{"compound": "MoW₄Ta", "space_group": "No. 164", "method": "LAK", "DOS near EF (about ±0.2 eV) [states/eV per atom]": 0.309}
{"compound": "BiF3", "space_group": "Cmcm", "method": "vdW-DF-C09", "remark": "without LO-TO splitting", "highest Γ-point phonon frequency [cm⁻¹]": 432}
{"compound": "InZr₂B₂", "space_group": "No. 65", "method": "DFT-HSE06", "remark": "without LO-TO splitting", "highest Γ-point phonon frequency [cm⁻¹]": 980}
{"compound": "3R-MoSe2", "space_group": "R3m", "system": "+1.5% uniaxial strain along [1-100]", "method": "HSE06+D3", "volume per atom [Å^3/atom]": 20.3}
{"compound": "La4N2Se3", "space_group": "C2/c", "method": "DFT-r2SCAN", "heat of formation [eV atom⁻¹]": -2.14}
{"compound": "In₂NP", "space_group": "No. 156", "system": "-0.75% biaxial strain parallel to (0001)", "method": "DFT-r2SCAN", "lattice strain perpendicular to the (0001) planes [%]": 0.507}
{"compound": "rock salt SrO", "system": "-2.4% biaxial strain parallel to (110)", "method": "WC", "volume per atom [Å^3/atom]": 16.3, "expt.": "unstrained SrO (Fm-3m): volume = 17.18 Å³/atom (diffraction)"}
{"compound": "AlCuNiZr", "space_group": "No. 216", "system": "-0.75% biaxial strain parallel to (001)", "method": "DFT-PBEsol", "DOS near EF (about ±0.2 eV) [states/eV per atom]": 0.444, "average Fermi velocity [10⁵ m/s]": 3.731, "strain energy [meV/atom]": 0.730, "average in-plane stress (σxx + σyy)/2 (tensile > 0) [GPa]": -1.213}
{"compound": "IrRbS₂", "space_group": "No. 166", "method": "DFT-PBEsol", "volume per atom [Å^3/atom]": 20.5}
{"compound": "CsRbO", "space_group": "No. 216", "method": "DFT-PBEsol", "remark": "without LO-TO splitting", "highest Γ-point phonon frequency [cm⁻¹]": 155}
{"compound": "B19 PtV", "system": "under uniaxial strain of +1.6% in the [010] direction, other dimensions fixed", "method": "DFT (LDA)", "DOS near EF (about ±0.2 eV) [states/eV per atom]": 1.016, "average Fermi velocity [10⁵ m/s]": 3.035}
{"compound": "NbBiO₄", "space_group": "No. 2", "method": "DFT-r2SCAN", "calculated energy band gap [eV]": 3.05, "expt.": "band gap = 3.36 eV (powder, diffuse reflectance)"}